crystal	symmetry	case	measured	method	remark	result
tetragonal BaNi2As2(101) slab	No. 139	7.7 Å thick	-	PBE	doubtful: it includes the strain energy of another functional's geometry	surface energy 0.56 J/m²
hexagonal NaLiO	No. 194	neutral interstitial O (O_i), cell size N_atoms = 24	-	PBE	-	largest shift of a host atom 0.728 Å
tetragonal YPbPS(110) slab	No. 123	8.7 Å thick	-	PET-OMat-S (machine-learned potential)	-	surface energy 0.41 J/m²
trigonal TiS2 (titanium disulfide)	No. 164	2D sheet, N = 2 layers	-	r²SCAN	-	work function 5.89 eV
tetragonal Ca4In2N	No. 141	neutral N monovacancy (V_N), cell size N_atoms = 28	-	PBEsol	-	density of states within about 0.4 eV of the Fermi level 0.352 states/eV per atom
monoclinic WS2 (tungsten disulfide)	No. 8	-	WS2 (R3m): volume = 17.74 Å³/atom (diffraction)	LDA	-	volume 16.9 Å³ per atom
tetragonal HfTi2CN2	No. 107	-	-	PET-OMat-S (machine-learned potential)	-	volume 10.6 Å³ per atom
hexagonal close-packed ruthenium(0001) slab	-	12.7 Å thick	-	r2SCAN+SOC	doubtful: it includes the strain energy of another functional's geometry	surface energy 2.76 J/m²